Computed values

compound & space group & case & measured & theory & result \\
\hline
ordered Zr$_{0.5}$Ti$_{0.5}$Si & P2$_{1}$/m & -0.5% (100) biaxial strain & - & PBE & cell volume per atom 16.3 A^3/atom \\
VSeTe & P$\bar{3}$m1 & - & - & LDA & electronic DOS g(E$_{F}$) 0.348 states/eV per atom; near-E$_{F}$ spin polarization -10.45 %; max. atomic spin moment m$_{s}$ 0.759 μ_B \\
Al4SbAs3 & P-43m & - & - & PBE & a-axis lattice constant 5.858 Å; D$_{calc}$ 3.754 g/cm³; avg. NN distance r$_{NN}$ 2.523 Å; shortest As–X distance (X in the first shell) 2.508 Å; distance from arsenic to the furthest atom in its first coordination sphere 2.508 Å \\
strontium titanium oxide & R3m & +0.75% (11$\bar{2}$0) biaxial strain & unstrained SrTiO3 (cubic perovskite, Pm-3m): smallest direct gap 3.77 eV (single crystal, 300 K, spectroscopic ellipsometry) & r2SCANh & theoretical minimum direct energy gap 3.905 eV \\